Computed values

rhombohedral Pd3CuO6 (R3), neutral Cu antisite on the Pd site (Cu(Pd)) (site 1 of 3), 40-atom cell, from the pure elements / DFT (LDA) (remark: doubtful: it includes the strain energy of another functional's geometry) / defect formation energy -0.09 eV
rhombohedral Mg2CdTeO6 (R3), neutral missing Te atom (v(Te)), 40-atom cell / DFT-r2SCAN / mean outward displacement of first-shell atoms from the defect site 0.318 angstrom / maximum host-atom displacement 0.430 angstrom
MgSc2Ni (P4/mmm), neutral H interstitial, 32-atom cell / DFT-r2SCAN / electronic density of states near the Fermi level (within about 0.4 eV) 0.672 states/eV per atom
hexagonal LaNi6Ge4 (P-6m2), neutral missing Ge atom (v(Ge)) (10-fold site), 33-atom cell, from the pure elements / PET-MAD-S 1.6 (machine-learned potential) / defect formation energy 1.82 eV
TlInTiF6 (Cm) / DFT-HSE06 / theoretical widest band gap in the vicinity of the Fermi level 4.107 eV / theoretical occupied-unoccupied gap 4.107 eV
tetragonal BeIn2SiN4 (I-42m) / DFT-PBEsol / reciprocal of the direction-averaged inverse hole effective mass 0.388 m_0
Cs2CrF6, (110)-oriented film, about 13 Å thick, with Br for the outermost F / DFT-r2SCAN / vacuum work function 6.39 eV
CuZn (R-3m), Na substituting for Zn, under +1.5% of biaxial strain in the (111) plane, 1 in 16 / DFT-PBEsol / substitutional energy 1.42 eV
(100)-oriented tetragonal Ca2CuFeO3Se surface (P4/nmm), 7.6 Å film / DFT-PBEsol / surface energy 0.76 J/m2
SrCo2Sb2 (I4/mmm), (101) surface, 12.0 Å film / r²SCAN+rVV10 / theoretical VBM–CBM gap 0.00 eV
Mn2AgAl3 (P4/mmm), (101) surface, 10.7 Å film / MS-B86bl / net spin moment 1.03 μB per atom
hexagonal Pt2Sn3 (P6_3/mmc), Rh-on-Sn substitution (Rh(Sn)) (6-fold site), 5.56% Rh / DFT-r2SCAN / lattice parameter along the a axis 4.360 angstrom / unit-cell parameter c 12.94 angstrom / average bond length at the dopant site (6 nearest neighbors) 2.910 angstrom / per-atom volume change ΔV/V0 -1.319 %
orthorhombic Ca3SiO (Imma) / MS-B86bl / theoretical widest band gap in the vicinity of the Fermi level 0.511 eV / theoretical occupied-unoccupied gap 0.511 eV [experiment: band gap = 0.87 eV (powder, diffuse reflectance)]
CoGaGe, (110)-oriented film, about 10 Å thick (on the ordered crystal's own axes), with Ni for the outermost Co / DFT-PBEsol / average distance from each atom to its closest neighbor 2.400 angstrom / height difference Δz between the highest and lowest atoms 7.927 angstrom / nearest-neighbor distance between a substituted site and the rest of the film 2.384 angstrom
orthorhombic Ca4Pd3Zn (Pmm2) / OFR2 / electronic density of states near the Fermi level (within about 0.4 eV) 0.451 states/eV per atom
monoclinic Ge4SSe3 (P2_1/m), neutral S antisite on the Se site (S(Se)) (site 2 of 3), 32-atom cell, from the pure elements / DFT (LDA) (remark: doubtful: it relaxed to a cell whose proportions differ from the given one's by over 8%) / defect formation energy -0.30 eV